First-principles data

[LAK] SrTiO3 (I4/m), +2% biaxial strain in the (001) plane (remark: doubtful): electron effective mass m* = 2.51 mₑ; vs measured: SrTiO3 (phase not stated): electron mass = 5.1 m_e (7.5e+19 carriers per cm³, 4.2 K, density-of-states, all ellipsoids, n-type hydrogen-reduced, magnetic susceptibility)
[WC] ordered Hf0.5Zr0.5Si (P4/mmm, No. 123): N(E) within ~0.2 eV of E_F = 0.249 states/eV per atom, average Fermi velocity = 3.811 10⁵ m/s
[GGA-PBEsol] K7Au5Sb4O16 (P2): ΔH_f = -1.18 eV/atom
[r2SCAN+rVV10] Ni7Sn (P-6m2, No. 187), -3.6% isotropic strain within the (0001) plane: N(E) within ~0.2 eV of E_F = 1.111 states/eV per atom, spin polarisation in the vicinity of the Fermi level = -62.91 %, largest single-site spin moment (m_max) = 0.683 μ_B
[GGA-PBEsol] HfTi2Cr2N5 (R3m, No. 160), R3m atomic arrangement with 10% mixed pairs (remark: not the ground state): N(E) within ~0.4 eV of E_F = 0.490 states/eV per atom, spin polarisation in the vicinity of the Fermi level = 22.02 %, largest single-site spin moment (m_max) = 2.244 μ_B, energy per atom referenced to the R-3m atomic arrangement = 28.71 meV atom⁻¹
[rSCAN] V2CrTi (P4/mmm, No. 123): computed energy gap = 0.00 eV
[GW (G0W0@r2SCAN)] NbVO5 (P4/nmm): computed energy gap = 3.22 eV
[MACE-MPA-0 (machine-learned potential)] alpha-Sn (Fd-3m, No. 227): volume = 35.8 Å^3/atom; vs measured: volume = 34.19 Å³/atom (diffraction)
[r2SCAN+rVV10] ordered Hf0.5Ti0.5SeTe (Cm, No. 8): N(E) within ~0.2 eV of E_F = 0.220 states/eV per atom
[GGA-PBEsol] Sc3ZnO (Cmcm) (remark: without LO-TO splitting): top zone-centre optical mode = 409 cm-1
[PET-OMat-S (machine-learned potential)] PdPtBi2O8 (P2/m, No. 10) (remark: without LO-TO splitting): top zone-centre optical mode = 596 cm-1
[PBEsol+DMFT] Ir3NiSi2 (I-42d, No. 122): maximum long-time d-shell magnetic moment in the paramagnetic phase = 0.077 μ_B, largest instantaneous d-shell moment m_inst = 1.003 μ_B, quasiparticle mass enhancement 1/Z = 1.080
[r²SCAN] LaBiS (P4/nmm), -2.4% biaxial strain in the (001) plane, other dimensions held: E_strain = 21.07 meV atom⁻¹, average in-plane stress (tensile positive) = -5.231 GPa
[r2SCAN+D3(BJ)] SbSe2 (C2/m, No. 12), +1% isotropic strain within the (001) plane: volume = 27.7 Å^3/atom
[r2SCAN+rVV10] AgC4As3 (Ima2, No. 46) (remark: doubtful: it includes the strain energy of another functional's geometry): ΔH_f = 0.80 eV/atom
[MACE-MPA-0 (machine-learned potential)] Mg3Y2O6 (R3m): ΔH_f = -3.04 eV/atom
[GGA-PBEsol] ScSn2TaO6 (Fm-3m, No. 225): ΔH_f = -2.34 eV/atom
[GGA-PBEsol] InPbSb (P6_3mc, No. 186), -3% isotropic strain within the (0001) plane: computed energy gap = 0.00 eV
[r²SCAN] CdAsP (C2, No. 5), pressurized to 0.5 GPa: volume = 21.3 Å^3/atom
[revTPSS] NbAg2 (Immm, No. 71), at the lattice parameters of NbPt2: N(E) within ~0.2 eV of E_F = 0.697 states/eV per atom, average Fermi velocity = 3.762 10⁵ m/s
[r²SCAN] Ru3Co2Rh3 (Pmm2), +4.5% shear strain between [010] and [001]: nearest-neighbor distance averaged over all atoms = 2.558 Å, smallest first-neighbour distance of cobalt = 2.535 Å, maximum distance from Co to its first-shell neighbors = 2.701 Å
[PET-OMat-S (machine-learned potential)] Y2NiAl4Ge2 (I4/mmm), -1.2% biaxial strain in the (110) plane: volume = 18.2 Å^3/atom
[SevenNet-l3i5 (machine-learned potential)] Cu2Ge (P4/nmm, No. 129): ΔH_f = 0.03 eV/atom
[MACE-MPA-0+D3(BJ) (machine-learned potential)] β-GaSe: volume = 24.8 Å^3/atom; vs measured: volume = 24.24 Å³/atom (diffraction)